crystal  symmetry  case  theory  theoretical band gap [eV]  expt.
tetragonal Al3PAs2  I-4m2, no. 119  -  HSE06@PBE  2.1  -
cubic BAs  F-43m, no. 216  +2.4% biaxial strain in (110), no Poisson relaxation  GFN1-xTB (tight binding)  1.2  unstrained BAs (zincblende, F-43m): band gap 1.82 eV
cubic AuScSi  F-43m, no. 216  -  GLLB-SC  0.4  -
zinc-blende BP  F-43m  at 5 GPa  PBE0  2.6  BP (F-43m) at ambient pressure: band gap 2.0 eV (300 K)
tetragonal HfF2  I4/mmm, no. 139  -  LDA  0.0  -
antifluorite Li2O  -  -  WC  4.9  band gap 8.0 eV (single crystal)
trigonal Al3Cu2  P-3m1, no. 164  +2% biaxial strain in (0001), no Poisson relaxation  r²SCAN  0.0  -
zincblende AlAs  -  +3% strain applied along the [001] axis  LAK  2.1  unstrained AlAs (cubic, F-43m): band gap 2.16 eV (indirect)
B1 NaCl  -  -  PBE  5.0  band gap 8.5 eV (NaCl type)
cubic Pd3Ir  Pm-3m, no. 221  -  PBE  0.0  -
hexagonal Nb2TaN3  P-6m2, no. 187  -  PBEsol  0.0  -
trigonal Al2NP  P3m1, no. 156  -  HSE06  0.2  -